| Crystal | Symmetry | Case | Theory | Remark | Mean atomic volume [Å³ per atom] | experimental value |
|---|---|---|---|---|---|---|
| AuIn | P21/m | - | optPBE-vdW | - | 22.5 | - |
| CePt$_2$Zn$_3$ | P6/mmm | - | r2SCAN | - | 17.5 | - |
| Ta$_3$Ir$_2$ | P4/mmm | - | PET-OMAD-S (machine-learned potential) | - | 16.1 | - |
| MnPd$_5$As | P4/mmm | -1% equibiaxial strain in (001) | PET-OMat-S (machine-learned potential) | not the ground state | 15.8 | - |
| Cd$_2$Hg$_2$SeTe$_3$ | Ima2 | - | PET-OMat-S (machine-learned potential) | - | 35.1 | - |
| D0a MoNi$_3$ | - | +0.8% equibiaxial strain in (001) | HSEsol | - | 11.2 | unstrained MoNi3 (Pmmn): volume = 11.90 Å³/atom (diffraction) |
| Sc$_6$Co$_3$AsP$_2$ | C2 | at a pressure of 7.5 GPa | PET-MAD-S 1.6 (machine-learned potential) | - | 15.7 | - |
| purple plague (AuAl$_2$) | - | uniaxial strain ε = -2% along [110] | PBEsol | - | 17.9 | unstrained AuAl2 (Fm-3m): volume = 18.00 Å³/atom (diffraction) |
| β-GaS | P63/mmc | - | r2SCAN+D3(BJ) | - | 21.4 | volume = 21.57 Å³/atom (diffraction) |
| Zr$_3$Bi$_2$As | Cmcm | - | HSEsol | - | 22.4 | - |
| C$_{14}$H$_{24}$Ge$_2$ | C2/m | at a pressure of 1 GPa | rVV10 | doubtful: the cell isn't fully relaxed | 9.1 | - |
| Fe$_4$CoNi$_{15}$ | P4/mmm | at a pressure of 6 GPa | PBEsol | - | 10.3 | - |
| Ba$_3$SrAu$_2$O | C2/m | - | MACE-MPA-0 (machine-learned potential) | - | 33.3 | - |
| Al4BNP4 | R3m | - | r2SCAN | - | 16.5 | - |
| Sc$_6$ZnS$_2$ | P$\bar{6}$2m | P$\bar{6}$2m configuration, 0% heteroatomic pairs | PBEsol | - | 18.4 | - |
| MnCo$_5$Ga$_4$ | P4/mmm | - | PBEsol | - | 11.4 | - |
| Hf$_5$Fe | C2/m | uniaxial strain ε = +1.5% along [001] | r2SCAN | - | 20.0 | - |
| FeNbF$_6$ | Fm$\bar{3}$m | at a pressure of 1.5 GPa | PBEsol | - | 15.7 | FeNbF6 (R-3) at ambient pressure: volume = 14.85 Å³/atom (diffraction) |
| MgScIr$_4$ | F$\bar{4}$3m | - | SCAN+rVV10 | - | 15.7 | - |
| LiGaGeSe4 | I-4 | - | r2SCAN | - | 24.9 | - |
| D022 NbPd3 | I4/mmm | -2.4% biaxial strain in the (001) plane | LDA | - | 14.3 | unstrained NbPd3 (I4/mmm): volume = 14.90 Å³/atom (diffraction) |
| AlGaTa$_2$O$_8$ | Cm | - | r2SCAN | - | 12.2 | - |
| C6H12N4O8Sn | P-1 | - | rVV10 | - | 10.4 | - |
| Cr$_3$B$_4$ | Immm | - | PET-OMat-S (machine-learned potential) | - | 8.0 | volume = 8.20 Å³/atom (diffraction) |
| ZrGe$_2$O$_6$ | P$\bar{3}$1m | - | TPSS | - | 10.8 | - |
| Mg2SiTe4 | I-42m | - | WC | - | 33.1 | - |
| Ba$_2$SrZr$_2$PbO$_9$ | P$\bar{3}$m1 | - | HSE06 | - | 14.8 | - |
| YRu | P63/mmc | - | PET-OMat-S (machine-learned potential) | - | 23.2 | - |
| InSc$_4$N$_5$ | I4/m | +0.75% equibiaxial strain in (001) | r2SCAN | - | 11.8 | - |
| MgCd$_5$Te$_6$ | C222 | - | r2SCAN | - | 35.0 | - |
| C$_8$H$_{32}$B$_6$CrO$_2$ | P2$_1$/c | at a pressure of 3 GPa | rVV10 | not the ground state; doubtful: the cell isn't fully relaxed | 7.1 | C8H32B6CrO2 (P21/c) at ambient pressure: volume = 8.84 Å³/atom (193 K, diffraction) |
| Mn$_3$Co$_2$Ni$_7$ | Pmmm | uniaxial strain ε = -2.25% along [100] | MEAM (force field) | - | 11.2 | - |